First-principles data

## Pd2CdAuZn in Cmcm, No. 63
hybrid DFT (HSE06) results
computed band gap: 0.00 eV

## alpha-Al4SiC4, -3% biaxial strain parallel to (0001), zero out-of-plane strain
CAM-B3LYP results
computed band gap: 5.12 eV
experimental value: unstrained Al4SiC4 (hexagonal, P63mc): band gap = 2.4 eV (single crystal, UV-Vis-NIR transmittance)

## F in I4/m, No. 87, at p = 2 GPa
DSH results
computed band gap: 12.61 eV

## TaMoAuAl5 in Pmm2, No. 25
r²SCAN+SOC results
computed band gap: 0.00 eV